Within r2SCAN+rVV10, BaSeO4 (space group Pnma) is found to have a volume of 15 Å³ per atom. Experiment gives it a volume of 15.65 Å³/atom (diffraction).
Within r²SCAN, Sm2Bi2Ti3O12 (space group I4/mmm) is found to have a volume of 12 Å³ per atom.
Y2RuOs3 (space group P63/mmc) was studied in r²SCAN, where its volume equals 18 Å³ per atom.
Within r²SCAN, Ni3ZnB2 (space group C2/m) is found to have a volume of 9 Å³ per atom. In the lab, Ni3ZnB2 (C2/m) shows a volume of 9.49 Å³/atom (293 K, diffraction).
Within r²SCAN, ScTiO (space group P4/nmm) is found to have a volume of 13 Å³ per atom.
Within HSE, clinokurchatovite CaMgB2O5 is found to have a volume of 10 Å³ per atom. Experiment gives it a volume of 10.21 Å³/atom (diffraction).
Within r2SCAN+rVV10, CaAgInSe3 (space group Cm) is found to have a volume of 30 Å³ per atom.
CsErO2 (space group P63/mmc) was studied in r2SCAN+rVV10, where its volume equals 18 Å³ per atom.